First-principles data

CuCo3Al2 in P4/mmm; PBEsol+SOC; density of states within about 0.2 eV of the Fermi level 0.921 states/eV per atom; largest spin moment on one atom 0.546 μB; largest orbital moment on one atom, in size 0.027 μB
MnPdGa2 intermetallic in No. 123; WC (remark: not the ground state); density of states within about 0.2 eV of the Fermi level 0.437 states/eV per atom; mean Fermi velocity 4.308 10⁵ m/s; spin polarisation near the Fermi level -35.83 %; largest spin moment on one atom 2.161 μB; magnetocrystalline anisotropy (positive for an easy axis) 0.136 meV/atom; magnetocrystalline anisotropy per volume (positive for an easy axis) 1.602 MJ/m³
NbAu2Co in P4/mmm, on the lattice of NbIr2Co; PBEsol; density of states within about 0.2 eV of the Fermi level 1.591 states/eV per atom; mean Fermi velocity 2.043 10⁵ m/s; largest spin moment on one atom 0.000 μB
hafnium zirconium tantalum sulfide (HfZrTaS6) in No. 8; r²SCAN+D3(BJ); density of states within about 0.2 eV of the Fermi level 0.316 states/eV per atom; shear modulus (Hill average) 29.32 GPa; Young's modulus (Hill average) 71.21 GPa; Poisson's ratio (Hill average) 0.214
Mn7Ru intermetallic in No. 229; r²SCAN; density of states within about 0.2 eV of the Fermi level 0.767 states/eV per atom; spin polarisation near the Fermi level -25.60 %; largest spin moment on one atom 3.817 μB
HfIr5Al4 intermetallic in No. 123, uniaxially strained by +0.75% along [001]; LDA; density of states within about 0.2 eV of the Fermi level 0.229 states/eV per atom
MgLa2Cu3Al4 in P-4m2, -3.6% biaxial strain in the (100) plane; LDA; density of states within about 0.2 eV of the Fermi level 0.656 states/eV per atom
La2PtSb2 in P63/mmc; PBEsol (remark: doubtful: the average over energy may be far from the value at the Fermi level itself, and can even change the other way); density of states within about 0.2 eV of the Fermi level 0.182 states/eV per atom
Nb, +1.6% biaxial strain in (110), no Poisson relaxation; optB88-vdW; density of states within about 0.2 eV of the Fermi level 1.676 states/eV per atom; mean Fermi velocity 5.199 10⁵ m/s; energy relative to the unstrained cell 9.953 meV/atom; mean in-plane stress, positive in tension 5.365 GPa
gadolinium ruthenium silicide (GdRu2Si2) in No. 139; r²SCAN; density of states within about 0.2 eV of the Fermi level 0.456 states/eV per atom; spin polarisation near the Fermi level -9.72 %; largest spin moment on one atom 7.098 μB [measured: ordered moment = 6.98 μB (for Gd, at 5 K, by neutron diffraction, on a powder)]
YNiIn intermetallic in No. 12; vdW-DF-cx; density of states within about 0.2 eV of the Fermi level 0.657 states/eV per atom
lanthanum silver silicide (La2AgSi) in No. 225; PBEsol; density of states within about 0.2 eV of the Fermi level 0.939 states/eV per atom; mean Fermi velocity 2.581 10⁵ m/s; shear modulus (Hill average) 19.95 GPa; Young's modulus (Hill average) 54.23 GPa; elastic constant C11 80.93 GPa; elastic constant C12 55.88 GPa
InWOBr4 in No. 12; OFR2 (remark: doubtful: the average over energy may be far from the value at the Fermi level itself, and can even change the other way); density of states within about 0.2 eV of the Fermi level 0.811 states/eV per atom
Cu3AsSe4 in No. 215, uniaxially strained by -3% along [001]; HSEsol; density of states within about 0.2 eV of the Fermi level 0.167 states/eV per atom
Au3Pd intermetallic in No. 139; r²SCAN; density of states within about 0.2 eV of the Fermi level 0.299 states/eV per atom; mean Fermi velocity 9.883 10⁵ m/s; shear modulus (Hill average) 26.55 GPa; Young's modulus (Hill average) 75.50 GPa; elastic constant C11 186.4 GPa; elastic constant C12 134.9 GPa
HfRh intermetallic in No. 123, using the TiRh cell parameters; LAK; density of states within about 0.2 eV of the Fermi level 0.723 states/eV per atom; mean Fermi velocity 5.600 10⁵ m/s
TaGeW2Si2 in No. 38, at 20 GPa; WC; density of states within about 0.2 eV of the Fermi level 0.539 states/eV per atom
V2MoNi intermetallic in No. 123, at 6 GPa; r²SCAN; density of states within about 0.2 eV of the Fermi level 1.204 states/eV per atom; mean Fermi velocity 2.486 10⁵ m/s
cubic Al3Ti; LDA; density of states within about 0.2 eV of the Fermi level 0.584 states/eV per atom; mean Fermi velocity 5.127 10⁵ m/s; shear modulus (Hill average) 78.66 GPa; Young's modulus (Hill average) 193.1 GPa; elastic constant C11 207.8 GPa; elastic constant C12 73.11 GPa [measured: Al3Ti (tI8, I4/mmm): shear modulus = 93 GPa (polycrystal, average of single-crystal constants); Al3Ti (I4/mmm): Young's modulus = 215 GPa]
In3BiTe2 in I4/mmm; HSE06; density of states within about 0.2 eV of the Fermi level 0.331 states/eV per atom
AlMo5W3 intermetallic in No. 44; r²SCAN; density of states within about 0.2 eV of the Fermi level 0.494 states/eV per atom
Ag5Al4 in P-1, -0.75% uniaxial strain along [001]; v2-sregTM; density of states within about 0.2 eV of the Fermi level 0.208 states/eV per atom
barium iridium oxide (BaIrO2) in No. 63, +2% biaxial strain in (010), no Poisson relaxation; MGGAC; density of states within about 0.2 eV of the Fermi level 0.417 states/eV per atom
Pd2CuSn intermetallic in No. 225, at 4 GPa; HSE06; density of states within about 0.2 eV of the Fermi level 0.299 states/eV per atom; mean Fermi velocity 11.73 10⁵ m/s
EuMg2Ge2 in I4/mmm; r²SCAN; density of states within about 0.2 eV of the Fermi level 0.504 states/eV per atom; spin polarisation near the Fermi level 62.13 %; largest spin moment on one atom 6.532 μB
VGaSe2 in R-3m; PBEsol; density of states within about 0.2 eV of the Fermi level 0.543 states/eV per atom; mean Fermi velocity 4.408 10⁵ m/s
Cu5Zn4Ga intermetallic in No. 123; r²SCAN; density of states within about 0.2 eV of the Fermi level 0.224 states/eV per atom
TaO2 in R-3m; rVV10; density of states within about 0.2 eV of the Fermi level 0.794 states/eV per atom; elastic constant C11 167.2 GPa; elastic constant C12 181.9 GPa; elastic constant C13 38.36 GPa; elastic constant C33 50.32 GPa; elastic constant C44 13.95 GPa
nickel iridium palladium germanide (Ni4IrPdGe2) in No. 115; HSE06; density of states within about 0.2 eV of the Fermi level 0.590 states/eV per atom
γ-AlTi, under +4.5% shear between [110] and [001]; r²SCAN; density of states within about 0.2 eV of the Fermi level 0.797 states/eV per atom; mean Fermi velocity 4.068 10⁵ m/s; energy relative to the unstrained cell 12.70 meV/atom; shear stress 5.623 GPa
Sc2IrAgAl4 intermetallic in No. 38, -1.5% biaxial strain in (010), no Poisson relaxation; TM; density of states within about 0.2 eV of the Fermi level 0.444 states/eV per atom
titanium niobium nitride (Ti2NbN3) in No. 71; optB88-vdW; density of states within about 0.2 eV of the Fermi level 0.445 states/eV per atom